First-principles data

* LaY3C2S2 [R-3m]: HSE06 computed minimum direct energy gap 0.15 eV, calculated density 5.09 g/cc, E<sub>hull</sub> (compound itself excluded from the hull) 72 meV/atom
* cubic SrMnO<sub>3</sub>: r2SCAN+U computed minimum direct energy gap 0.83 eV; vs measured: SrMnO3 (4H hexagonal perovskite, P63/mmc): band gap = 2.5 eV (film, UV-Vis transmission)
* CdPtO<sub>3</sub> [Pmma]: HSE06 computed minimum direct energy gap 2.83 eV, calculated density 9.73 g/cc
* K<sub>2</sub>Hf<sub>3</sub>O<sub>6</sub>(O<sub>2</sub>) [P2<sub>1</sub>/m]: r2SCAN0 computed minimum direct energy gap 6.03 eV, calculated density 6.46 g/cc, E<sub>hull</sub> (compound itself excluded from the hull) 57 meV/atom
* NdYbHf<sub>2</sub>Si<sub>8</sub>C<sub>3</sub>N<sub>11</sub> [P1]: HSE06 (remark: 4f levels left out) computed minimum direct energy gap 2.24 eV
* Ca<sub>4</sub>SnTe<sub>5</sub> [R-3m]: r2SCAN+rVV10 computed minimum direct energy gap 1.79 eV
* SrAlGeO<sub>3</sub>(BO<sub>3</sub>) [P-3]: PBE0 computed minimum direct energy gap 6.49 eV, calculated density 4.27 g/cc, E<sub>hull</sub> (compound itself excluded from the hull) 37 meV/atom
* RaTcO<sub>3</sub> [R-3m]: HSE06 computed minimum direct energy gap 2.91 eV